1. orthorhombic Ir4ScTi2V2Y [C222], -4.5% biaxial strain in the (001) plane: HSE average volume per atom 17.3 Å^3/atom
2. CaTiNb2O8 [I-4m2]: MACE-MPA-0 (machine-learned potential) average volume per atom 13.5 Å^3/atom
3. tetragonal Co2CuNi [I-4m2]: HSE12 theoretical E_gap 0.00 eV
4. monoclinic C9H3Cl2NO2S [C2/c], at 3 GPa: PET-OMAD-S+D3(BJ) (machine-learned potential) average volume per atom 10.8 Å^3/atom [experimental value: C9H3Cl2NO2S (C2/c) at ambient pressure: volume 13.11 Å³/atom (120 K, diffraction)]
5. tetragonal CdMg2S5Zn2 [I-4m2]: LMBJ theoretical smallest valence-to-conduction band gap at the same k-point 3.840 eV
6. monoclinic Ag2CuSnTe4 [C2]: DFT-LDA (remark: doubtful: it includes the strain energy of another functional's geometry) energy relative to the ordered I-42m structure -7.173 meV per atom
7. monoclinic C8H8BrNSe2 [P21], at 2 GPa: r2SCAN+D3(BJ) average volume per atom 11.2 Å^3/atom
8. cubic Nb [Im-3m]: GGA-PBEsol 589 nm reflectivity 55.63 %, k at 589 nm 3.310, RI at 193 nm 0.733, k at 193 nm 2.730 [experimental value: refractive index 2.82 (at 633 nm)]
9. tetragonal Hg2Pb2Te5Zn [I-4m2]: r²SCAN heat of formation -0.25 eV per atom
10. NiAs-type ScTe [P63/mmc], +2.25% shear strain between [1-100] and [11-20]: MS0 D(E) averaged from about 0.2 eV below to about 0.2 eV above E_F 0.722 states/eV per atom, E_strained − E_unstrained 1.186 meV per atom, shearing stress 0.643 GPa
11. tetragonal CuInSiTe4 [I-4]: WC theoretical E_gap 0.99 eV
12. triclinic Ag3AuO6 [P1]: r²SCAN (remark: doubtful: two programs disagree under PBEsol) heat of formation -0.12 eV per atom
13. orthorhombic Cs2HfNa2S4 [C222]: PBE0 theoretical smallest valence-to-conduction band gap at the same k-point 4.843 eV
14. monoclinic C2H3N [P21/c]: DFT-LDA m_e* 1.60 mₑ
15. orthorhombic Mg2O4Ti [Imma], at 12 GPa: GAM average volume per atom 10.2 Å^3/atom
16. LaIr2Zn2 [I4/mmm]: MACE-MPA-0 (machine-learned potential) lowest zone-center optical phonon frequency (negative if imaginary) 46.10 cm-1
17. FeS [P-6m2], at 12 GPa: GGA-PBEsol (remark: not the ground state) magnetization M 0.93 μ_B/atom
18. tetragonal CrN4Ti4 [I4/m], +1.2% biaxial strain in the (001) plane: HISS D(E) averaged from about 0.2 eV below to about 0.2 eV above E_F 0.298 states/eV per atom, spin polarisation of the electronic states near the Fermi level 4.54 %, highest spin magnetic moment among all atomic sites 2.935 μ_B
19. orthorhombic Sc2Se3 [Fddd], +3% uniaxial strain along [001]: r²SCAN hole effective mass m_h* harmonically averaged over directions 0.367 mₑ, E_strained − E_unstrained 5.939 meV per atom, uniaxial tensile stress (negative in compression) 2.652 GPa
20. orthorhombic Al3CoTi2 [Cmmm]: r²SCAN (remark: doubtful) average volume per atom 14.9 Å^3/atom
21. stannite-type CdCu2GeTe4, -1% uniaxial strain along [001]: HSE theoretical smallest valence-to-conduction band gap at the same k-point 0.692 eV
22. trigonal Al2Ir3Mn [P-3m1]: PET-OMat-S (machine-learned potential) average volume per atom 13.9 Å^3/atom
23. six-layer hexagonal BaO3Ru: BEEF-vdW D(E) averaged from about 0.4 eV below to about 0.4 eV above E_F 0.683 states/eV per atom
24. monoclinic Bi3Fe2O9Ru [C2/m]: BEEF-vdW D(E) averaged from about 0.4 eV below to about 0.4 eV above E_F 0.607 states/eV per atom, spin polarisation of the electronic states near the Fermi level -33.43 %, highest spin magnetic moment among all atomic sites 3.443 μ_B